Q: What does HSE06@PBE give for In2O3 (space group Pbcn) (-3.6% uniaxial strain along [001])?
A: The theoretical smallest direct gap is 2.500 eV.
In the lab, unstrained In2O3 (cubic, Ia-3) shows a band gap of 2.8 eV (direct).

Q: What does PBEsol give for GaAlN2 (space group P3m1, #156) (-1% axial strain in the [1-100] direction)?
A: The theoretical smallest direct gap is 2.810 eV.

Task: estimate the PBE result for alpha-NaS.
Answer: theoretical smallest direct gap 1.704 eV

Task: estimate the r2SCAN0 result for MnSeO4 (space group Cmcm, #63) (antiferromagnetic order between adjacent (001) planes).
Answer: theoretical smallest direct gap 4.190 eV and largest spin moment on one atom 4.588 μB
As measured, MnSeO4 (α, NiSO4 type, Cmcm) has an ordered moment of 4.76 μB (for Mn, 5 K, neutron diffraction).

Q: What does HSE06@PBE give for a two-dimensional (2D) nanosheet of Pt4Tl2Bi3I3?
A: The theoretical smallest direct gap is 1.786 eV.

Task: estimate the PBE0@PBE result for InS (space group P-6m2).
Answer: theoretical smallest direct gap 2.148 eV
Experiment gives InS (β, orthorhombic) a smallest direct gap of 2.58 eV.

Q: What does HSEsol give for Cd3S2Se (space group I-4m2, #119)?
A: The theoretical smallest direct gap is 1.759 eV.

Task: estimate the TPSS result for HfMoN2O2 (space group C2/m, #12).
Answer: theoretical smallest direct gap 1.076 eV

Q: What does r2SCAN give for Rb2TaNbO6 (space group Pmm2) (at 20 GPa)?
A: The theoretical smallest direct gap is 2.366 eV.

Q: What does HSE06@PBE give for Hf4SO7 (space group P1) (+1% uniaxial strain along [010])?
A: The theoretical smallest direct gap is 4.847 eV.

Task: estimate the PBEsol result for BaCaSn2O6 (space group Fm-3m, #225).
Answer: theoretical smallest direct gap 0.751 eV

Q: What does LDA give for Pb4SnS3Te2 (space group I4mm) (-1% uniaxial strain along [110]) (remark: doubtful: the gap is so narrow that the bands may be crossed or inverted)?
A: The theoretical smallest direct gap is 0.117 eV.

Q: What does HSE06@PBE give for Sn2GeSiO8 (space group Pmmm) (-1.6% uniaxial strain along [100])?
A: The theoretical smallest direct gap is 2.852 eV.

Task: estimate the GW (G₀W₀@PBE) result for LiNiO6Br (space group P312).
Answer: theoretical smallest direct gap 2.250 eV

Q: What does HSE06@PBE give for InGa3N4 (space group Cm, #8) (under biaxial strain of +1% in the (100) plane, other dimensions fixed)?
A: The theoretical smallest direct gap is 1.843 eV.
Experimentally, InGa3N4 (alloy, P63mc) has a band gap of 2.55 eV (film, 105 nm, 295 K, optical transmission).

Q: What does PBE give for Sr2WO5 (space group Pnma)?
A: The theoretical smallest direct gap is 2.854 eV.
In the lab, Sr2WO5 (Pna21) shows a band gap of 4.0 eV (powder, UV-vis diffuse reflectance).